Simulation summary

Task: estimate the r2SCAN result for a (001)-oriented surface of PdSi (P2<sub>1</sub>3, cubic) (4.9 Å thick film).
Answer: WF 4.75 eV

Task: estimate the PBEsol result for a substitutional selenium impurity at the phosphorus site (SeP) in a sheet of Zn<sub>2</sub>PBr (doped with 11.1% selenium) (remark: doubtful).
Answer: WF 3.34 eV

Task: estimate the PBEsol result for the (010) surface of NiAl3 (Pnma) (11.0 Å film).
Answer: WF 3.87 eV

In experiments on CuO (C2/c), the work function is 5.34 eV (photoelectric threshold of semiconductor, surface possibly not fully clean).
Task: estimate the PBE+D3(BJ) result for a (101)-oriented surface of CuO (P4<sub>2</sub>/mmc, tetragonal) (7.6 Å thick film).
Answer: WF 5.42 eV

Task: estimate the PBE result for a (110)-oriented surface of CuY (Pm-3m, cubic) (7.3 Å thick film).
Answer: WF 3.21 eV

Task: estimate the PBE+D3(BJ) result for a 2D sheet of NbSSe (P6<sub>3</sub>mc, hexagonal) (2-layer stack) (remark: doubtful).
Answer: WF 5.62 eV

Task: estimate the r2SCAN result for a (101)-cut slab of AgTh<sub>2</sub> (thickness ≈ 9 Å, Hg substituted for the outermost Ag).
Answer: WF 3.44 eV

Task: estimate the PBEsol result for a (10-10)-oriented surface of Nb<sub>2</sub>CN (P-3m1, trigonal) (10.4 Å thick film).
Answer: WF 3.62 eV

Task: estimate the PBE result for the (100) surface of TiNbO4 (Cmmm) (13.2 Å film).
Answer: WF 4.92 eV

When FeB (Pnma) is measured, the work function is 3.6 eV.
Q: What does rev-vdW-DF2 give for a (010)-oriented surface of beta-FeB (Pnma, orthorhombic) (8.8 Å thick film)?
A: The WF is 5.14 eV.

In the lab, FeSe (P4/nmm) shows a work function of 5.05 eV (on the (001) face, by laser photoemission, on a cleaved crystal).
Q: What does LDA give for a sheet of FeSe (P4/nmm) (1 layer) (remark: doubtful)?
A: The WF is 4.46 eV.

Q: What does PBE give for the (100) surface of VWN2 (Imm2) (5.7 Å film)?
A: The WF is 4.44 eV.

Task: estimate the PBE result for a (0001)-oriented surface of Bi<sub>3</sub>Pt<sub>2</sub>Sb (R-3, rhombohedral) (4.0 Å thick film).
Answer: WF 3.87 eV

Task: estimate the PBE result for the (100) surface of Na2Au3 (Immm) (9.5 Å film).
Answer: WF 3.86 eV

Task: estimate the PBE result for a (11-20)-oriented surface of CoIr (R-3m, rhombohedral) (7.8 Å thick film) (remark: doubtful).
Answer: WF 4.26 eV

Q: What does LDA give for the (110) surface of LiRh2As (Fm-3m) (10.3 Å film)?
A: The WF is 4.33 eV.

Task: estimate the PBE result for a (11-20)-oriented surface of SnCdLi<sub>2</sub>Ge<sub>2</sub> (R3m, rhombohedral) (6.7 Å thick film).
Answer: WF 4.10 eV

Task: estimate the PBEsol result for a (010)-oriented surface of Al<sub>3</sub>Cu (R-3m, rhombohedral) (8.4 Å thick film).
Answer: WF 4.03 eV

Task: estimate the r2SCAN+SOC result for a (010)-cut slab of ordered TaAs<sub>0.5</sub>P<sub>0.5</sub> (t<sub>film</sub> ≈ 8 Å, surface ∥ parent {100}_tet, Ge replacing the outermost As).
Answer: WF 4.73 eV

Q: What does PBEsol give for a (11-20)-oriented surface of InCuAg<sub>2</sub> (P3m1, trigonal) (8.9 Å thick film)?
A: The WF is 4.23 eV.

Task: estimate the rev-vdW-DF2 result for a 2D sheet of Ti<sub>2</sub>CTe<sub>2</sub> (I4/mmm, tetragonal) (2-layer stack).
Answer: WF 4.73 eV

Q: What does PBEsol give for a (11-20)-oriented surface of NiCoIrSi<sub>6</sub> (P3m1, trigonal) (3.9 Å thick film)?
A: The WF is 4.79 eV.

In experiments on TaS2 (P63/mmc), the work function is 5.6 eV.
Q: What does PBE give for a sheet of TaS2 (R-3m) (3 layers)?
A: The WF is 5.17 eV.

Q: What does PBE give for a (11-20)-oriented surface of Nb<sub>3</sub>ZrC<sub>4</sub> (R-3m, rhombohedral) (4.8 Å thick film)?
A: The WF is 3.78 eV.